SrBi2O6 (P-31m) (at 5 GPa) was studied in DD-RSH-CAM, where its computed lowest direct band-gap energy E$_{dir}$ equals 4.316 eV.

LiO$_{2}$Y (P4/nmm, #129) was studied in HSE06+D3, where its energy at which optical absorption first reaches 10 per micrometre equals 6.672 eV, its R at 589 nm equals 8.703 %, its refractive index n (λ = 589 nm) equals 1.837, its optical constant k at λ = 589 nm equals 0.000, its refractive index n (λ = 193 nm) equals 2.187 and its optical constant k at λ = 193 nm equals 0.124.

Within TM, Cd$_{3}$Pb$_{2}$S$_{6}$Sn (P3m1, #156) is found to have a formation enthalpy of -0.58 eV per atom.

AsP$_{3}$ (R3m, #160) (under biaxial strain of -2.25% in the (0001) plane) was studied in r2SCAN+D3(BJ) (remark: doubtful), where its elastic strain energy equals -8.289 meV/atom.

CaCu$_{2}$O$_{2}$ (I4$_{1}$/amd, #141) was studied in r2SCAN, where its computed band gap equals 1.72 eV.

Br$_{4}$Cs$_{2}$F$_{2}$Pb (I4/mmm, #139) (in the unit cell of Cs$_{2}$PbF$_{2}$Cl$_{4}$) was studied in SCAN (remark: doubtful), where its directional harmonic mean hole mass ⟨1/m$_{h}$*⟩⁻¹ equals 0.932 mₑ.

Within PET-OMAD-S (machine-learned potential), GaN$_{6}$Sc$_{5}$ (P4/mmm, #123) is found to have a formation enthalpy of -1.75 eV per atom.

Li2CaY3S6 (C2/m) was studied in vdW-DF-cx, where its DOS within ~0.4 eV of E$_{F}$ equals 0.218 states/eV per atom.

Hf2MoSiC4 (P3m1) (P3m1 order with 30% unlike pairs) was studied in PET-MAD-S 1.6 (machine-learned potential), where its cell volume per atom equals 13.7 A^3/atom.

Within PBE, AsCoMnP$_{7}$ (Cc, #9) is found to have a cell volume per atom of 15.3 A^3/atom.

wolframite nickel tungstate (+4.5% strain along the [010] axis, no transverse cell relaxation) was studied in mBEEF, where its largest local magnetic moment (spin contribution) equals 1.695 Bohr magnetons. In the lab, unstrained NiWO4 (P2/c) shows an ordered moment of 2.25 μB (single crystal, for Ni, single-crystal neutron diffraction).

Within r2SCAN, Bi$_{4}$La$_{3}$Pt$_{3}$ (I$\bar{4}$3d, #220) (under biaxial strain of +1% in the (001) plane) is found to have a DOS within ~0.4 eV of E$_{F}$ of 0.770 states/eV per atom, an elastic strain energy of 1.651 meV/atom and a ⟨σ$_{∥}$⟩ (tension positive) of 1.000 GPa.